DFT results

Gd₃MnAlS₇ (space group P6₃)
functional: PBE+U
formation energy: -1.91 eV per atom

GaAlN2 (space group R-3m)
functional: DFT-PBEsol
lowest optical phonon at the zone centre (negative if imaginary): 194.6 cm⁻¹
mean electronic relative permittivity: 6.321
expt.: Al0.5Ga0.5N (alloy, P63mc): electronic permittivity 4.4 (film, in the basal plane, infrared ellipsometry)